At the PBE level, Cs2Mn3Te4 (Ibam) shows a volume per atom of 35.4 Å3/atom. Experimentally, it has a volume of 35.18 Å³/atom (108 K, diffraction).